Computed values

We ran r2SCAN on AlB2-type yttrium disilicide (uniaxially strained by -1% along [0001]) and found that its cell parameter a is 4.088 Å, its c-axis length is 3.942 Å, its crystallographic density Dx is 4.223 g/cm3, its mean nearest-neighbour distance is 2.598 Å, its smallest first-neighbour distance of yttrium is 3.075 Å and its longest center-to-vertex distance in the Y coordination polyhedron is 3.075 Å. Experimentally, unstrained YSi2 (P6/mmm) has a = 3.83, c = 4.14 Å (diffraction). Experimentally, unstrained YSi2 (hexagonal, P6/mmm) has a density of 4.265 g/cm³ (X-ray).